First-principles data

r²SCAN predicts that hexagonal Be(BF₄)F (space group No. 186) has a calculated energy gap of 9.00 eV. r²SCAN predicts that hexagonal Mn₃Fe₃GeAs₂ (space group No. 189) has a theoretical density of 7.19 g/cm^3, an energy of cohesion of 3.89 eV/atom and a density of states at the Fermi energy of 0.52 per eV per atom. r²SCAN+U+rVV10 gives R-phase BiFeO₃ a formation energy from the elements of -1.55 eV/atom. r²SCAN predicts that AuSb2 (space group Pa-3) has an average volume per atom of 25.4 A^3/atom. Experiment gives it a volume of 24.60 Å³/atom (diffraction). PBEsol+DMFT at 600 K, paramagnetic predicts that rhombohedral CaLaTi₂O₆ (space group No. 155) has a m*/m_band (DMFT) of 1.5, a Sommerfeld coefficient γ per formula unit from DMFT of 13.3 mJ/(mol K²), a max. local √⟨m_z²⟩ (DMFT) of 1.26 μ_B, a largest persistent on-site moment along one axis in the paramagnetic DMFT solution of 0.2 μ_B and a band gap of the paramagnetic state from DMFT of 0.0 eV. r²SCAN+U gives trigonal Fe₂O₃ (space group No. 164) a formation energy from the elements of -1.62 eV/atom. Measurements on Fe2O3 (trigonal, R-3c) find a formation enthalpy of -822.2 kJ/mol (293 K). Boltzmann equation in PET-MAD, on a structure that the potential relaxed and DFT didn't gives orthorhombic YAlO₃ (space group No. 62) (temperature: 300) a direction-averaged lattice thermal conductivity at room temperature from the phonon BTE with a machine-learning interatomic potential of 10.01 W/m·K, an orientation-averaged phonon thermal conductivity at room temperature excluding phonon-isotope scattering (BTE with MLIP force constants) of 10.01 W/m·K, a MLIP-predicted mean relative line width of the phonon modes at room temperature from the Peierls-Boltzmann equation of 1.5 %, a coherence fraction κC/κL at room temperature (MLIP, BTE) of 6 %, a 4-phonon scattering normalised by total scattering for heat-transporting modes at room temperature (phonon Boltzmann equation, MLFF) of 3 % and a phonon MFP at 50% of cumulative κL at room temperature from the Boltzmann transport equation with an MLIP of 47.2 nm. Experiment gives YAlO3 (Pnma) a thermal conductivity of 11 W/(m K) (orthorhombic). LDA predicts that monoclinic SrRhH₇ (space group No. 5) has a magnetization M of 0.00 μB/atom. r²SCAN predicts that YbPdAl2 (space group Cmcm) has a mean binding energy of hydrogen atoms occupying interstitial voids of 0.16 eV/atom, a ΔV/V0 on H insertion of 3.2 %, a hydrogen atoms accommodated per host formula unit of 2, an energy of the H-filled structure relative to competing phases of 156 meV per atom and a mean binding energy of the H atoms taken up on filling of 0.16 eV. the RPA on formation and cohesion (on PBEsol's orbitals) gives hexagonal Pd₂SnSb (space group No. 187) a RPA cohesive energy of 3.73 eV/atom. r²SCAN+U predicts that V2SiO7 (space group P42/m) has a magnetization M of 0.00 μB/atom. PBE predicts that hexagonal HgF₂ (space group No. 186) has an average volume per atom of 15.9 A^3/atom. In the lab, HgF2 (Fm-3m) shows a volume of 14.17 Å³/atom (diffraction). r²SCAN+rVV10 predicts that monoclinic KHg₂TlAs₂ (space group No. 11) has a K0 of 45 GPa. r²SCAN predicts that orthorhombic Y₃Ru₂Ge₃ (space group No. 63) has a formation energy from the elements of -0.85 eV/atom. PBE gives Tl2TeI6 (space group P21/c) a formation energy from the elements of -0.39 eV/atom. r²SCAN gives trigonal WRu₃Ga₂ (space group No. 164) a theoretical density of 12.40 g/cm^3, a ΔE vs. competing phases of 13 meV per atom, an energy of cohesion of 5.73 eV/atom and a density of states at the Fermi energy of 0.15 per eV per atom. an optimally tuned hybrid (PBE-based, with a spin-orbit correction) predicts that elpasolite-type Rb₂NaAlF₆ has a calculated band gap indirectness (E_dir − Eg) from the optimally tuned hybrid of 0.00 eV. r²SCAN+rVV10 predicts that tetragonal K₂TaCl₆ (space group No. 139) has a formation energy from the elements of -1.95 eV/atom. In the lab, K2TaCl6 (phase not stated) shows a formation enthalpy of -1648 kJ/mol (single crystal, 298 K). r²SCAN predicts that tetragonal USeS (space group No. 129) has a magnetization M of 0.00 μB/atom. When USeS (Pnma) is measured, the net moment is 0.363 μB/atom (at 2 K, by SQUID magnetometry, on a single crystal). r²SCAN disordered spins, mean field gives rhombohedral Mn₂GeSiTe₆ (space group No. 146) (transition: Curie) a TC^MFA (disordered spins) of 518 K. PBE predicts that rhombohedral Eu₃(PO₄)₂ (space group No. 166) has an average volume per atom of 13.2 A^3/atom. r²SCAN predicts that tetragonal ScCoAl₅ (space group No. 123) has an average volume per atom of 15.9 A^3/atom. r²SCAN+rVV10 predicts that Cs2BiCl5 (space group Cmcm) has a theoretical density of 3.63 g/cm^3, a ΔE vs. competing phases of 26 meV per atom and an energy of cohesion of 3.18 eV/atom. r²SCAN+rVV10 predicts that HgNO3 (space group P21/c) has a lattice energy (E_latt) of 211.4 kJ mol⁻¹. HSE06 gives tetragonal Na₂PdF₄ (space group No. 139) a calculated direct gap Eg^dir of 0.41 eV. r²SCAN+rVV10 predicts that orthorhombic CsCu₂VS₄ (space group No. 40) has a magnetization M of 0.00 μB/atom. r²SCAN predicts that monoclinic NaLiSr₂F₆ (space group No. 14) has a ΔE vs. competing phases of 55 meV per atom. PBE predicts that Cr3Si-type Nb₃Si has a formation energy from the elements of -0.37 eV/atom. r²SCAN gives tetragonal KAuI₂ (space group No. 140) a theoretical density of 5.05 g/cm^3 and an energy of cohesion of 2.57 eV/atom. r²SCAN+rVV10 predicts that orthorhombic CsK₂Cu₂Cl₇ (space group No. 64) has a formation energy from the elements of -1.58 eV/atom. r²SCAN predicts that zinc-blende ZnPo has a magnetization M of 0.00 μB/atom. r²SCAN gives orthorhombic LiTlCuFeSe₃ (space group No. 28) a calculated energy gap of 0.86 eV.